Calculated properties

Crystal	Symmetry	Case	Functional	Remark	Result	lab value
ordered In0.4Sc0.6N	Immm	-	PBEsol	-	energy of formation -1.16 eV per atom	-
N1 Ti1	-	-	r²SCAN	-	density of states within about 0.4 eV of the Fermi level 0.404 states/eV per atom	-
In	Im-3m	(110) surface plane, 16.2-Å-thick slab	PBEsol	doubtful: it includes the strain energy of another functional's geometry	surface energy 0.46 J/m²	In (I4/mmm): mean surface energy = 0.63 J/m² (generally measured just below melting point)
Ag1 In2	-	film with its surfaces parallel to the (101) planes, ~9 Å thick, outermost In replaced by Au	PBE	doubtful	density of states within about 0.2 eV of the Fermi level 0.408 states/eV per atom	-
ordered Sc0.6Ga0.4N	I4/mmm	(110) surface plane, 4.4-Å-thick slab	PBE	-	calculated smallest direct gap 0.556 eV	-
ordered AlAs0.5Sb0.5	P3m1	(11-20) surface plane, 8.4-Å-thick slab	HSE06@PBE	-	ionization potential 5.44 eV	-
C2 Ta1 Ti1	P4/mmm	neutral V(Ta), 32-atom cell, chemical potentials of the pure elements	PBE	-	defect formation energy 6.43 eV	-
beta-RuP4	-	(001) surface plane, 18.6-Å-thick slab	HSE06@PBE	-	ionization potential 5.50 eV	-
Ge2 Ni1 Pt1	Pmn21	-	LDA	-	energy of formation -0.43 eV per atom	-
ordered SnGePI0.5Br0.5	-	2D sheet	HSEsol	doubtful	electron affinity 4.21 eV	-
Co2 In1 Na3 O6	C2/m	-	PET-OMat-S (machine-learned potential)	-	bulk modulus 106 GPa	-
Fe1 Se1	P63/mmc	(11-20) surface plane, 3.7-Å-thick slab	r²SCAN	doubtful	work function 4.97 eV	Fe1 Se1 (P4/nmm): work function = 5.05 eV (on the (001) face, by laser photoemission, on a cleaved crystal)